Simulation summary

Crystal, Space group, Case, Method, Remark, Result, measured
Zn3STe2, P3m1, -, Stillinger-Weber (force field), without LO-TO splitting, highest Γ-point phonon frequency 409 cm^-1, -
rhombohedral W2MoN3, "R32, #155", "R32 chemical order, 67% hetero-pairs", LDA, -, atomic volume 9.9 A^3/atom, -
Zr2N2O, I4/mmm, at 4.5 GPa, LDA, -, theoretical energy gap 1.56 eV, -
orthorhombic niobium(V) oxide, "Pbam, #55", -, PBE, -, atomic volume 18.0 A^3/atom, Nb2O5 (C2/c): volume 11.91 Å³/atom (diffraction)
orthorhombic SbAl3P3As, "Pmm2, #25", -, GFN1-xTB (tight binding), -, lowest zone-center optical phonon frequency (negative if imaginary) -77.30 cm^-1, -
trigonal HfSSe, "P3m1, #156", +0.5% (0001) biaxial strain, GW (G0W0@LDA), -, theoretical energy gap 1.21 eV, -
trigonal MgCu2Te3, "P3m1, #156", -, PBEsol, -, theoretical energy gap 0.00 eV, -
rhombohedral PbTiSb2, "R3m, #160", -, PBEsol, doubtful: it includes the strain energy of another functional's geometry, formation energy per atom 0.21 eV atom⁻¹, -